DFT results

According to PET-MAD-S 1.6+D3(BJ) (machine-learned potential), HfTi3Si2C6 in P3m1 has a formation energy of -0.26 eV per atom.
According to PET-OMat-S+D3(BJ) (machine-learned potential), MgTiRhTl in No. 216 has a formation energy of -0.20 eV per atom.
According to DFT (r2SCAN), Rh3Sb in P63/mmc has a formation energy of -0.22 eV per atom.
According to DFT (PBEsol), TiSi2O6 in No. 5 has a formation energy of -2.93 eV per atom.
At the DFT (PBEsol) level, Pt3Al in P-6m2 shows a formation energy of -0.48 eV per atom. Experimentally, Pt3Al (P4/mbm) has a formation enthalpy of -280 kJ/mol (quoted from the de Boer 1988 and Pretorius 1991 compilations).
According to r2SCAN+D3(BJ), Lu2Si2O7 in C2/m (remark: doubtful: it includes the strain energy of another functional's geometry) has a formation energy of -3.52 eV per atom.
At the DFT (PBEsol) level, AgAlSiS4 in No. 82 shows a formation energy of -0.73 eV per atom.
At the DFT (r2SCAN) level, GeTiO4 in No. 9 shows a formation energy of -2.46 eV per atom.
At the BLYP level, ZnMoO4 in No. 88 (remark: doubtful: it includes the strain energy of another functional's geometry) shows a formation energy of -1.83 eV per atom. When ZnMoO4 (P-1) is measured, the formation enthalpy is -1139.7 kJ/mol.
At the hybrid DFT (HSE06) level, SrLiBi in No. 187 shows a formation energy of -0.87 eV per atom.
According to rVV10, ScAlCl6 in No. 5 has a formation energy of -2.03 eV per atom.
According to r2SCAN+SOC, beta-Si3N4 in No. 176 has a formation energy of -1.28 eV per atom. In experiments on Si3N4 (P63/m), the formation enthalpy is -828 kJ/mol (powder, 298.15 K, fluorine combustion calorimetry).